First-principles data

1. thallium silver sulfide TlAgS in P21/m: optB86b-vdW theoretical band gap 0.47 eV
2. mercury aluminum chromium fluoride HgAlCrF5 in C2/c: r²SCAN+U volume 17.0 Å³ per atom
3. potassium iridium oxide KIr4O8 in F-43m: PBEsol volume 13.8 Å³ per atom; vs observed: KIr4O8 (I4/m): volume 12.23 Å³/atom (110 K, diffraction)
4. Th9CN2 in I4/mmm: PBE density 11.63 g/cm³, energy above competing phases 25 meV/atom, cohesive energy 6.79 eV/atom, states at Fermi level 1.09 per eV per atom
5. RuZn6 in Fm-3m: r2SCAN formation energy -0.16 eV per atom
6. Ti3Fe9Si4 in Pm-3m: r2SCAN density 7.10 g/cm³, energy above competing phases 41 meV/atom, cohesive energy 5.07 eV/atom, states at Fermi level 0.16 per eV per atom
7. ZnNiO2 in R-3m: r²SCAN+U largest atomic moment 1.68 μB, magnetisation 0.00 T, lead of parallel spins over the best other order -6 meV per magnetic atom
8. InNaTeSe in P63/mmc: r2SCAN formation energy -0.82 eV per atom
9. Li5HF6 in P1: HSE06 magnetic moment 0.00 μB per atom
10. calcium lanthanum aluminum boride Ca2LaAl4B12 in P4/mmm: PBE magnetic moment 0.00 μB per atom
11. U3Sb2N2 in I4/mmm: HSE06 volume 22.0 Å³ per atom
12. radium gallium chloride RaGa2Cl8 in P422: HSE06 theoretical least direct gap 5.35 eV
13. Th2MgN3I in P-3m1: HSE06 theoretical band gap 2.67 eV
14. thallium calcium telluride Tl4CaTe3 in I4/mcm: r²SCAN+rVV10 density 8.10 g/cm³, cohesive energy 3.12 eV/atom
15. ZnIBr in I-42d: r2SCAN theoretical band gap 4.12 eV
16. hexagonal Gd2O2S in P-3m1: PBE density 7.25 g/cm³, energy above competing phases -102 meV/atom, cohesive energy 6.47 eV/atom; vs observed: density 7.34 g/cm³
17. sodium thallium oxide NaTlO2 in R-3m: HSE06 theoretical band gap 1.88 eV
18. Fe2TaIn intermetallic in Fm-3m: PBEsol formation energy -0.06 eV per atom
19. copper rhenium oxide CuReO4 in C2/c: r2SCAN electronic permittivity by r2SCAN 12.22
20. GdRhC6 in P6/mmm: r2SCAN volume 11.7 Å³ per atom
21. lead zinc fluoride Pb2ZnF6 in Cmce: HSE06 volume 14.0 Å³ per atom
22. double perovskite OsFeCa2O6: r²SCAN+U formation energy -2.31 eV per atom
23. U2O4BrCl3 in C2/m: r²SCAN+U volume 36.4 Å³ per atom
24. potassium platinum telluride KPtTe in Pmma: r²SCAN+rVV10 magnetic moment 0.00 μB per atom